First-principles data

At the DFT (PBE) level, the (111) cuprite Cu$_{2}$O surface (7.3 Å thick) shows a calculated energy gap of 0.59 eV. As measured, bulk Cu2O (cuprite, Pn-3m) has a band gap of 2.06 eV.
According to DFT (LDA), monoclinic Nb$_{4}$C$_{3}$N$_{2}$ (C2/m) has a density of states within about 0.4 eV of the Fermi energy of 0.233 states/eV per atom.
According to HSE06@PBE, the (11$\bar{2}$0) trigonal GaAl$_{2}$PAs$_{2}$ surface (P3m1) (7.9 Å thick) has an ionization potential (IP) of 5.75 eV.
According to DFT (PBEsol), orthorhombic Cd$_{2}$HgF$_{6}$ (Immm) has a θ$_{D}$ from elastic constants of 264.1 K.
At the DFT (PBE) level, Ga$_{\mathrm{Au}}$ in cubic AuCd$_{3}$ (Pm$\bar{3}$m) (1 out of 8) shows a density of states within about 0.4 eV of the Fermi energy of 0.278 states/eV per atom.
At the DFT (LDA) level, monoclinic CuAlSSe (Cc) shows an E$_{form}$ of -0.78 eV per atom.
According to hybrid DFT (HSE06), the (010) orthorhombic AlBN$_{2}$ surface (Pmc2$_{1}$) (15.0 Å thick) has an ionization potential (IP) of 6.00 eV.
According to PBE+D3(BJ), P-AuBr has a length of lattice vector a of 4.204 angstrom, a unit-cell edge length c of 12.36 angstrom, a D$_{calc}$ of 8.421 g/cm³ and an average interlayer distance d of 6.178 angstrom. Experimentally, it has a = 4.296, c = 12.146 Å (diffraction). Experimentally, AuBr (phase not stated) has a density of 7.9 g/cm³.
According to SevenNet-l3i5 (machine-learned potential), the (001) surface of rock-salt BaSe (Fm-3m) (6.6 Å film) has an E$_{surf}$ of 0.24 J/m².
According to DFT (r2SCAN), tetragonal Ti$_{2}$RuCu (P4/mmm) has a density of states within about 0.2 eV of the Fermi energy of 0.922 states/eV per atom and a mean magnitude of the group velocity on the Fermi surface of 2.754 10⁵ m/s.
According to DFT (PBE), the (100) orthorhombic SrBiO$_{2}$I surface (Cmcm) (5.9 Å thick) has an E$_{vac}$ − E$_{CBM}$ of 3.57 eV.
According to DFT (PBEsol), hexagonal NiFe (P$\bar{6}$m2) has a volume per atom of 10.7 Å³/atom. Experimentally, NiFe (P4/mmm) has a volume of 11.49 Å³/atom (diffraction).
According to DFT (PBE), the (110) chalcopyrite MgSiAs$_{2}$ surface (I$\bar{4}$2d) (6.3 Å thick) has a calculated energy gap of 0.39 eV. Experimentally, bulk MgSiAs2 (I-42d) has a band gap of 1.83 eV.
According to DFT (PBEsol), neutral H$_{\mathrm{i}}$ in orthorhombic Si$_{3}$Ge$_{2}$Sn (Imm2) (30-site supercell) has a largest host-atom relaxation distance of 0.551 angstrom.
According to HSE03, neutral v$_{\mathrm{S}}$ (site 1 of 2) in hexagonal VSeS (P$\bar{6}$m2) (36-site supercell) has a net spin magnetic moment per cell of 10.13 μ_B and a largest local spin magnetic moment μ$_{spin}$ of 1.089 μ_B.
At the DFT (PBEsol) level, a neutral Zn vacancy (site 2 of 4) in CdZn4SSe4 (Cm) (30-atom cell) shows an average outward breathing displacement of the defect's nearest neighbours of -0.142 angstrom and a largest host-atom relaxation distance of 0.153 angstrom.
According to PET-OMat-S (machine-learned potential), the (001) orthorhombic Co$_{2}$P surface (Pnma) (9.8 Å thick) has an E$_{surf}$ of 1.81 J/m².
According to DFT (PBE), the (100) orthorhombic IrSi surface (5.6 Å thick) has a calculated energy gap of 0.00 eV.
At the mBJ level, N$_{\mathrm{O}}$ (site 5 of 6) in monoclinic La$_{3}$YO$_{6}$ (Cm) (8.33% N doping) shows a net spin magnetic moment per cell of 1 μ_B and a largest local spin magnetic moment μ$_{spin}$ of 0.554 μ_B.
At the DFT (PBE) level, the (110) chalcopyrite BeSnP$_{2}$ surface (7.6 Å thick) shows an E$_{vac}$ − E$_{CBM}$ of 4.44 eV.
At the HSE06@PBE level, the (0001) trigonal SnO$_{2}$ surface (P3$_{1}$21) (10.4 Å thick) shows an ionization potential (IP) of 8.74 eV. When SnO2 (rutile, P42/mnm) is measured, the ionisation energy is 8.5 eV.
According to SevenNet-l3i5+D3(BJ) (machine-learned potential), the (100) tetragonal ordered Sn$_{0.5}$Ge$_{0.5}$O$_{2}$ surface (P$\bar{4}$2$_{1}$m) (4.7 Å thick) has an E$_{surf}$ of 0.97 J/m².
At the DFT (PBE) level, the (11$\bar{2}$0) R8 Ge surface (7.5 Å layer with hydrogen surface passivation) shows an excess energy per unit surface area vs. the bulk and free H$_{2}$ molecules of 0.465 J/m².
At the DFT (PBE) level, the (11$\bar{2}$0) rhombohedral CdSnTe$_{3}$ surface (R3m) (8.8 Å thick) shows an E$_{vac}$ − E$_{CBM}$ of 4.03 eV.